crystal, space group, system, theory, calculated band gap [eV], experimental value
palladium telluride (PdTe2), "P-3m1, trigonal", -1.2% biaxial strain in the (0001) plane, RPBE, 0.0, "unstrained PdTe2 (P-3m1): band gap 0 eV (a metal, no gap)"
SrAlSiH, "P3m1, trigonal", -0.75% biaxial strain in the (0001) plane, GW (G0W0@PBE), 1.0, "unstrained SrAlSiH (P3m1): band gap 0.63 eV (powder, optical absorption)"
Ga4PAs3, "P-43m, cubic", -, DFT-PBEsol, 0.7, "Ga4PAs3 (alloy, F-43m): band gap 1.72 eV (film, photoluminescence)"
B1 CaS, -, +1.2% uniaxial strain along [001], GW (G0W0@PBE), 4.1, unstrained CaS (Fm-3m): band gap 4.41 eV
B2 NiAl, Pm-3m, -, revTPSS, 0.0, "band gap 0 eV (CsCl structure, metallic, no gap)"
Mg8Si3Ge, "Pm-3m, cubic", -, hybrid DFT (HSE06), 0.4, -
lead titanium oxide (PbTiO3), "P4mm, tetragonal", -, GW (G0W0@PBE), 3.5, -
intermetallic AgCuAl2, "P4/mmm, tetragonal", -, DFT-PBEsol, 0.0, -
yttrium bismuth arsenide (Y2BiAs), "P4/mmm, tetragonal", -, LAK, 0.0, -
sodium lithium antimonide (NaLi5Sb2), "P3m1, trigonal", -, mBJ, 1.3, -
2H-AgGaO2, "P63/mmc, hexagonal", -, DFT-PBEsol, 0.7, "AgGaO2 (α, R-3m): band gap 2.4 eV"
mercury telluride (HgTe), "F-43m, cubic", at 8 GPa, PBEsol0, 1.0, HgTe (F-43m) at ambient pressure: band gap 0.0 eV (300 K)